Simulation summary

crystal, symmetry, case, functional, remark, result, experiment
A15 V3Ge, Pm-3n, "Ca substituting for V, 1 in 24", PBEsol, -, substitution energy E_sub 3.16 eV, -
L10 iron platinum, "P4/mmm, tetragonal", -, r2SCAN, -, net magnetization 1.78 μ_B/atom, net moment = 1.7 μB/atom
(100) Y2RuF2 surface, "I4/mmm, tetragonal", 12.2 Å thick layer, r2SCAN, -, surface formation energy 1.25 J/m^2, -
HfTe, -, "slab cut parallel to the (11-20) plane, slab thickness of about 7 Å", PBEsol, doubtful: the gap is so narrow that the bands may be crossed or inverted, calculated smallest valence-to-conduction band gap at the same k-point 0.245 eV, -
(010) Y3Au4Ga2 surface, "C2/m, monoclinic", 9.0 Å thick layer, PBEsol, -, surface formation energy 1.46 J/m^2, -
HgPH3, "P2_1/m, monoclinic", "2D sheet, 1L", HSE06, -, electron affinity (EA) 2.73 eV, -
ordered Ge3.5Si3.5C, "P1, triclinic", "O replacing C (next to 4 Si), 1 in every 4 substituted", r2SCAN, -, substitution energy E_sub -3.48 eV, -
Sr3CaS2Cl4, "Pm, monoclinic", -, HSE06+D3(BJ), -, B0 28 GPa, -
Ru2CoAl2, "I4/mmm, tetragonal", -, LDA, -, DOS within ~0.2 eV of EF 0.911 states/eV per atom; near-EF spin polarization -13.79 %; G_Hill 107.2 GPa; VRH Young's modulus 275.0 GPa; C11 290.9 GPa; C12 196.0 GPa, -
ferroelectric LN, -, "Gd replacing Nb, 1 in every 8 substituted", SOGGA, -, total spin moment per cell 5 μ_B; maximum site-projected spin moment 6.522 μ_B, -
Sc2NbZn, "P4/mmm, tetragonal", -, r2SCAN, -, unit-cell parameter a 3.125 Å; cell length c 8.000 Å, -
Ta2WMo, P4mm, "(110) surface, 4.5 Å film", r2SCAN, -, electron work function 4.62 eV, -